Computed values

- B4Hf3Ti [No. 65], at 6 GPa: SevenNet-l3i5 (machine-learned potential) volume 13.1 A^3/atom
- ZrSi3C2Ge2 [Cm]: MACE-MPA-0 (machine-learned potential) compression modulus 99 GPa
- AlInN4Sc2 [No. 8]: DFT-LDA hole effective mass (harmonic mean over directions) 0.469 m₀
- PtSe2Te2V [No. 10]: r2SCAN+rVV10 magnetic moment 0.26 μB per atom
- FeNi [No. 187], uniaxial strain ε = -2.4% along [1-100]: r²SCAN magnetic moment 1.68 μB per atom; vs experimental value: unstrained Fe0.5Ni0.5 (alloy, Fm-3m): saturation moment per atom 1.69 μB (experimental value quoted from Swartzendruber et al.)
- BGaN3Y [No. 156]: r²SCAN hole effective mass (harmonic mean over directions) 0.634 m₀
- GeTaVS6, sheet, +6% uniaxial strain in its plane, at right angles to a shortest lattice vector, other dimensions held: DFT-LDA E_vac − E_VBM 5.88 eV
- Hg2MnS3 [No. 119]: GGA-PBEsol formation energy per atom -0.30 eV atom⁻¹
- Al2CoRu [No. 123], +6.75% [110]/[001] shear strain: GGA-PBEsol (remark: without LO-TO splitting) top zone-centre optical mode 398 cm^-1
- Fe4MnNi3Pt2 [No. 6]: PET-OMat-S (machine-learned potential) formation energy per atom -0.12 eV atom⁻¹
- Zr2TaNbN4 [Pmm2], +2% biaxial strain in the (001) plane: r²SCAN DOS within ~0.2 eV of E_F 0.320 states/eV per atom, strain energy 16.93 meV/atom, mean in-plane stress (negative in compression) 11.81 GPa
- MnBi2P2I2 [R-3m], -0.5% biaxial strain in the (0001) plane: DFT-LDA (remark: doubtful) DOS within ~0.2 eV of E_F 0.358 states/eV per atom, electron spin polarization in an energy window around E_F -14.06 %